Calculated properties

cadmium selenate (No. 63), ε_[100] = +2.25%, uniaxial by DFT-PBE -> theoretical band gap 1.76 eV
InGa2Al2Sb5 (Imm2) by DFT-PBEsol -> longest distance from Al to its first shell of neighbours 2.676 Å
CuPt-ordered As2GaIn, +1.2% (0001) biaxial strain by PET-OMat-S (machine-learned potential) -> energy relative to the unstrained cell 2.723 meV/atom, mean in-plane stress, positive in tension 1.328 GPa
W3MoS8 (Imm2), -3% uniaxial strain along [100] by PET-MAD-S 1.6+D3(BJ) (machine-learned potential) -> volume 17.6 Å³ per atom
ScInN2 (R-3m), +1% biaxial strain in the (10-10) plane by DFT-PBEsol -> strain normal to the (10-10) plane -0.587 %
CoZnSn8 intermetallic (No. 21) by DFT-PBE -> volume 24.5 Å³ per atom
CoFe2Ni intermetallic (No. 25), fixed CoPd2Ni cell by DFT-PBE -> density of states within about 0.2 eV of the Fermi level 1.315 states/eV per atom, spin polarisation near the Fermi level -74.12 %, largest spin moment on one atom 2.823 μB, Drude plasma energy (mean over directions) 5.552 eV, resistivity times mean free path, ρλ (mean over directions) 8.858 10⁻¹⁶ Ω m²
iron aluminum oxide (FeAlO3) (No. 155), at a pressure of 4 GPa by DFT-PBEsol -> volume 9.0 Å³ per atom; vs experimental value: FeAlO3 (Pna21) at ambient pressure: volume 9.82 Å³/atom (30 K, diffraction)
tantalum niobium carbide (Ta3NbC4) (No. 25), ε_[001] = +1.5%, uniaxial by PET-MAD-S 1.6 (machine-learned potential) -> volume 11.7 Å³ per atom
Ga2SSe, two-dimensional (2D) nanosheet, isotropic in-plane strain of +1% by DFT-PBE (remark: doubtful) -> electron affinity 4.28 eV
Ti3Ta2Rh4Cu intermetallic (No. 99) by DFT-r2SCAN -> theoretical band gap 0.00 eV
Al2Ga4P5Sb (No. 8), -1.6% (010) biaxial strain by HSE06@PBE -> theoretical band gap 1.32 eV
B2 cobalt monosilicide by DFT-r2SCAN -> volume 10.5 Å³ per atom
AsPTa2 (No. 25) by DFT-PBE -> density 11.57 g/cm³, mean distance to the nearest neighbour 2.565 Å
Ba2MnHgS4 (P4/mmm) by DFT-HSE06 -> largest spin moment on one atom 4.213 μB
potassium magnesium manganese fluoride (K2MgMnF6) (No. 12) by PET-OMat-S+D3(BJ) (machine-learned potential) -> shear modulus (Hill average) 27.47 GPa, Young's modulus (Hill average) 70.85 GPa, Poisson's ratio (Hill average) 0.289, longitudinal speed of sound in a polycrystal 5.380 km/s, transverse speed of sound in a polycrystal 2.928 km/s, elastic Debye temperature 402.8 K
AgBPb (No. 194) by PBE+SOC -> density of states within about 0.2 eV of the Fermi level 0.223 states/eV per atom
tantalum titanium carbide (Ta2TiC3) (No. 71) by DFT-PBE -> volume 10.9 Å³ per atom
barium cadmium mercury oxide (Ba2CdHgO4) (No. 31) by MACE-MPA-0 (machine-learned potential) -> shear modulus (Hill average) 28.81 GPa, Young's modulus (Hill average) 73.40 GPa, Poisson's ratio (Hill average) 0.274, longitudinal speed of sound in a polycrystal 3.538 km/s, transverse speed of sound in a polycrystal 1.976 km/s, elastic Debye temperature 248.4 K
half-Heusler BiCoZr, ε_[001] = -1%, uniaxial by DFT-r2SCAN -> volume 19.6 Å³ per atom
Bi3Se2Te (No. 164), -1.5% (0001) biaxial strain by PET-OMat-S+D3(BJ) (machine-learned potential) -> volume 30.5 Å³ per atom
C2Co6GeZn (No. 123), +1.6% (001) biaxial strain by DFT (LDA) -> theoretical band gap 0.00 eV
hafnium titanium carbide (HfTi2C3) (No. 12) by SevenNet-l3i5 (machine-learned potential) -> formation energy -0.90 eV per atom
defect chalcopyrite zinc gallium selenide by GLLB-SC -> theoretical band gap 2.60 eV; vs experimental value: band gap 2.2 eV (defect chalcopyrite, 298 K, approximate)
C2NbSi (No. 186), at a pressure of 10 GPa by DFT-PBEsol -> density of states within about 0.2 eV of the Fermi level 0.409 states/eV per atom
MoS2Se2Ta (No. 156), +1.5% (0001) biaxial strain by PBE+D3(BJ) (remark: doubtful: the average over energy may be far from the value at the Fermi level itself, and can even change the other way) -> density of states within about 0.4 eV of the Fermi level 0.357 states/eV per atom
cobalt vanadium selenide (CoVSe4) (No. 65), at a pressure of 7.5 GPa by BLYP -> volume 19.7 Å³ per atom
rhenium molybdenum oxide (ReMoO6) (No. 123), +2% (001) biaxial strain by DFT-PBEsol (remark: doubtful) -> energy relative to the unstrained cell 20.24 meV/atom
C2CuFeO6 (No. 148), -2.25% (0001) biaxial strain by PBE+D2 -> magnetic moment 0.50 μB per atom
Al6AsN5 (No. 156) by DFT-PBEsol -> formation energy -1.16 eV per atom
boron nitride, two-dimensional (2D) nanosheet by r2SCAN+D3(BJ)-ATM -> mean in-plane Young's modulus of the sheet 291.2 N/m
AsClCrLi (No. 156) by MACE-MPA-0 (machine-learned potential) -> volume 18.3 Å³ per atom